C8H11ClOPtS (P-1): theory against experiment

### Volume
| source | value | notes |
|---|---|---|
| r²SCAN+rVV10 | 10.64 Å³/atom | calculated |
| measured | 11.32 Å³/atom | 293 K, diffraction |